- Nb10O23I4 in Cmm2: a switching path (energies and Berry phases in r²SCAN+rVV10) ideal switching field 3.4 MV/cm
- PaCuCl$_{6}$ in R$\bar{3}$: PBEsol density 4.15 g/cm³
- BiTlCs$_{2}$F$_{6}$ in Fm$\bar{3}$m: r²SCAN+rVV10 density 5.76 g/cm³, energy above competing phases 41 meV/atom, cohesive energy 3.81 eV/atom
- TaLiF$_{6}$ in R$\bar{3}$: HSE06 computed least direct gap 8.71 eV
- GaZn$_{2}$Cu$_{2}$Li in P$\bar{3}$m1: PBEsol, Reuss's bound at 300 K Reuss bulk modulus at 300 K by PBEsol 92 GPa
- InSnSeCl in Pmn21, start: r²SCAN: G0W0 from r²SCAN least direct gap by G0W0 from r2SCAN 1.66 eV, excess of the least direct gap over the band gap by G0W0 from r2SCAN 0.17 eV
- Cu$_{3}$CsO$_{2}$ in P$\bar{3}$m1: an independent-particle absorption spectrum (r²SCAN, shifted to HSE06's gap) electronic permittivity by independent particles 4.14, long-wave birefringence by independent particles 0.319, long-wave refractive index by independent particles 2.04, Abbe number 9.1, spread of the onset of absorption between polarisations 1.04 eV, computed height of the onset of absorption above the band gap 0.15 eV
- TiZnNa$_{2}$O$_{4}$ in P2/c: r²SCAN, of the electrons alone, at long wavelengths refractive index 2.012, birefringence 0.373
- MgCs$_{4}$C$_{16}$ in P$\bar{3}$m1: r2SCAN ratio of the second-greatest to the greatest of the three principal plasma energies 1, redness a* less yellowness b* 8
- SnTiZr$_{2}$O$_{8}$ in P2: HSE06 formation energy -3.0 eV per atom
- monoclinic Nb$_{6}$C$_{5}$ in C2/m: r2SCAN volume 12 Å³ per atom [lab value: volume = 12.00 Å³/atom (diffraction)]
- ZnNaP in P2$_{1}$3: r²SCAN+rVV10 computed band gap 1.7 eV
- Na$_{3}$ScB$_{2}$O$_{6}$ in P2$_{1}$/c: r2SCAN net magnetic moment 0.0 μB per atom
- CaBa$_{8}$Te$_{3}$O$_{18}$ in P2$_{1}$/c: r²SCAN, of the electrons alone, at long wavelengths refractive index 1.940, birefringence 0.021
- Pt$_{2}$Na$_{2}$B in P4/mbm, wavelength: 633, thickness: 10: PBEsol redness a* 2, yellowness b* -16, chroma C* 16, share of sunlight that a flat surface absorbs 59 %, transmittance of daylight through a film 10 nm thick 54 %, width of the hyperbolic range of photon energy 0.38 eV
- Ru2TiGe in Fm-3m: PBE net magnetic moment 0.0 μB per atom
- Cs4ZnP2 in R-3m, temperature: 300: Boltzmann equation in PET-MAD (on a structure that the potential relaxed and DFT didn't) free path beyond which half of the heat is carried at 300 K by the Boltzmann equation in a learned potential 12.0 nm
- MgCs$_{2}$Br$_{4}$ in Pnma: r2SCAN electronic permittivity by r2SCAN 2.60
- PdNaH in P$\bar{6}$m2: r2SCAN formation energy -0.2 eV per atom
- ZnAl2SiP4 in Pc: HSE06 with spin-orbit coupling computed band gap 2.1 eV
- Ti$_{2}$CuLiO$_{3}$ in P4/mmm: r2SCAN density 5.22 g/cm³, energy above competing phases 261 meV/atom, cohesive energy 5.52 eV/atom, states at Fermi level 0.32 per eV per atom
- Be$_{10}$P$_{2}$Se$_{7}$ in P3m1: r²SCAN+rVV10 computed Kane energy of the transition across the least direct gap 0.70 eV
- cubic K2LiAlF6 in Fm-3m: r²SCAN+rVV10 density 3.21 g/cm³, energy above competing phases -40 meV/atom, cohesive energy 4.79 eV/atom [lab value: K2LiAlF6 (high-temperature form, P3m1): density = 2.996 g/cm³ (single crystal, directly measured density)]
- SnCa$_{2}$Sr$_{2}$Se$_{5}$ in C2: r2SCAN density 4.47 g/cm³, energy above competing phases 32 meV/atom, cohesive energy 4.30 eV/atom
- PtMgAs in F$\bar{4}$3m, wavelength: 633, thickness: 10: PBEsol, from the optical spectrum plasma energy of the free electrons 5.83 eV
- HfN in P6$_{3}$/mmc: r2SCAN volume 12 Å³ per atom [lab value: HfN (Fm-3m): volume = 11.53 Å³/atom (diffraction)]
- Sn$_{2}$RhBaSb in I4mm, wavelength: 633, thickness: 10: PBEsol mean absorption of a small sphere in water from 700 to 1350 nm 5.7 μm² per μm³, mean ε2 of the transitions between bands from 800 to 2500 nm 33.7
- MoNbKO$_{6}$ in R3m: r2SCAN formation energy -2.4 eV per atom
- willemite (Zn$_{2}$SiO$_{4}$): r²SCAN+rVV10 lowest optical vibration at Γ 72 cm⁻¹, highest vibration at Γ, with the longitudinal shift 1011 cm⁻¹
- Pt$_{5}$Mg$_{3}$ in Cmmm: r2SCAN net magnetic moment 0.0 μB per atom
- Li2BeBrCl3 in R-3, temperature: 300: Boltzmann equation in PET-MAD, on a structure that the potential relaxed and DFT didn't mean lattice thermal conductivity at 300 K by the Boltzmann equation in a learned potential 0.48 W/(m K), lattice thermal conductivity in its best direction at 300 K by the Boltzmann equation in a learned potential 0.68 W/(m K), lattice thermal conductivity in its worst direction at 300 K by the Boltzmann equation in a learned potential 0.38 W/(m K), ratio of the best direction's lattice thermal conductivity to the worst's at 300 K by the Boltzmann equation in a learned potential 1.77, mean lattice thermal conductivity with one isotope of each element at 300 K by the Boltzmann equation in a learned potential 0.49 W/(m K), mean width of the phonons, as a share of their frequency, at 300 K by the Boltzmann equation in a learned potential 6.2 %
- Li$_{2}$Si$_{2}$O$_{5}$ in Ccc2: r2SCAN net magnetic moment 0.0 μB per atom